Computed values

formula; symmetry; case; theory; remark; result; measured
PdPtGe2; Pmc21; superlattice with 1/1 periodicity; DFT-PBE; -; density of states within about 0.4 eV of the Fermi level 0.297 states/eV per atom; -
TiReS2Se2; P3m1; -; DFT (LDA); -; "density of states within about 0.4 eV of the Fermi level 0.667 states/eV per atom; largest spin moment on one atom 0.001 μB"; -
ordered Cd0.5Hg0.5O; P4/mmm; superlattice with 3/3 periodicity; DFT-PBE; doubtful; density of states within about 0.4 eV of the Fermi level 0.115 states/eV per atom; -
TiAu; P-6m2; superlattice with 1/1 periodicity; DFT-r2SCAN; -; "density of states within about 0.4 eV of the Fermi level 0.749 states/eV per atom; spin polarisation near the Fermi level 18.21 %; largest spin moment on one atom 0.747 μB"; TiAu (orthorhombic Pmma): ordered moment 0.15 μB (for Ti, neutron diffraction)
HfZnCd; Pma2; superlattice with 2/2 periodicity; DFT-PBEsol; doubtful: the average over energy may be far from the value at the Fermi level itself, and can even change the other way; density of states within about 0.4 eV of the Fermi level 0.915 states/eV per atom; -
ordered Ta0.5Nb0.5Sb2; P2/m; superlattice with 1/1 periodicity; DFT (LDA); -; density of states within about 0.4 eV of the Fermi level 0.229 states/eV per atom; -
ordered Be4CuMg0.5Cd0.5; P-4m2; superlattice with 1/1 periodicity; SCAN; doubtful; density of states within about 0.4 eV of the Fermi level 0.179 states/eV per atom; -
Cu6PdRhN2; P4/mmm; superlattice with 1/1 periodicity; DFT (LDA); doubtful; density of states within about 0.4 eV of the Fermi level 0.402 states/eV per atom; -
CuAuAgIn; P4/mmm; superlattice with 1/1 periodicity; PBE+D4; -; density of states within about 0.4 eV of the Fermi level 0.278 states/eV per atom; -
VWSi2C4; P3m1; superlattice with 2/2 periodicity; vdW-DF-cx; -; density of states within about 0.4 eV of the Fermi level 0.486 states/eV per atom; -
AlGaCO; R3m; superlattice with 2/2 periodicity; DFT-PBEsol; doubtful; density of states within about 0.4 eV of the Fermi level 0.104 states/eV per atom; -
Ag5CuSn2; Pmm2; -; DFT-PBE; -; density of states within about 0.4 eV of the Fermi level 0.278 states/eV per atom; -
NbMoS4; Cm; -; optB88-vdW; doubtful; density of states within about 0.4 eV of the Fermi level 0.460 states/eV per atom; -
AgCuPdSn; Pmn21; -; rSCAN; -; density of states within about 0.4 eV of the Fermi level 0.343 states/eV per atom; -
face-centered cubic Ru; -; -; DFT-PBEsol; -; density of states within about 0.4 eV of the Fermi level 1.049 states/eV per atom; -
ZrTiSiGe; P21; 2 + 2 superlattice; PW91; -; density of states within about 0.4 eV of the Fermi level 0.401 states/eV per atom; -
TiSnS2TeSe; P3m1; superlattice with 2/2 periodicity; DFT (LDA); -; density of states within about 0.4 eV of the Fermi level 0.353 states/eV per atom; -
ordered Mo0.5W0.5N; P-3m1; superlattice with 1/1 periodicity; PW91; -; density of states within about 0.4 eV of the Fermi level 0.465 states/eV per atom; -
SnPbGe2P2As2; Cm; superlattice with 1/1 periodicity; DFT-PBE; -; density of states within about 0.4 eV of the Fermi level 0.305 states/eV per atom; -
ScVSiGe; P21; superlattice with 2/2 periodicity; DFT-PBE; -; density of states within about 0.4 eV of the Fermi level 0.602 states/eV per atom; -
MnCoSi; P63/mmc; -; RPBE; -; "density of states within about 0.4 eV of the Fermi level 0.764 states/eV per atom; spin polarisation near the Fermi level -17.59 %; largest spin moment on one atom 2.109 μB"; MnCoSi (Pnma): ordered moment 2.6 μB (for Mn, 4.2 K, neutron diffraction)
ordered VTa0.5Nb0.5O4; P-4m2; superlattice with 1/1 periodicity; DFT-r2SCAN; -; "density of states within about 0.4 eV of the Fermi level 0.271 states/eV per atom; spin polarisation near the Fermi level 87.31 %; largest spin moment on one atom 1.823 μB"; -
ordered NbMo0.5W0.5SSe3; Pm; superlattice with 2/2 periodicity; rVV10; -; density of states within about 0.4 eV of the Fermi level 0.466 states/eV per atom; -
NbWAl10; P312; 1 + 1 superlattice; LAK; doubtful; density of states within about 0.4 eV of the Fermi level 0.270 states/eV per atom; -
WSiGe; Cmme; superlattice with 2/2 periodicity; r2SCAN+D3(BJ); -; density of states within about 0.4 eV of the Fermi level 0.146 states/eV per atom; -
ordered CoCuAl0.5Ga0.5As; Pm; superlattice with 1/1 periodicity; DFT-PBE; -; density of states within about 0.4 eV of the Fermi level 0.449 states/eV per atom; -
perovskite Ti3AlC; -; -; DFT-PBEsol; -; density of states within about 0.4 eV of the Fermi level 0.643 states/eV per atom; -
PtNiSi; F-43m; -; WC; -; density of states within about 0.4 eV of the Fermi level 0.465 states/eV per atom; -
Hf2CN; C2/m; -; DFT-r2SCAN; -; density of states within about 0.4 eV of the Fermi level 0.214 states/eV per atom; -
InGa2N2Sb; Imm2; -; revTPSS; -; density of states within about 0.4 eV of the Fermi level 0.179 states/eV per atom; -
CdB; P63/mmc; -; WC; doubtful; density of states within about 0.4 eV of the Fermi level 0.281 states/eV per atom; -
TiMoC; P3m1; -; DFT-r2SCAN; -; density of states within about 0.4 eV of the Fermi level 0.511 states/eV per atom; -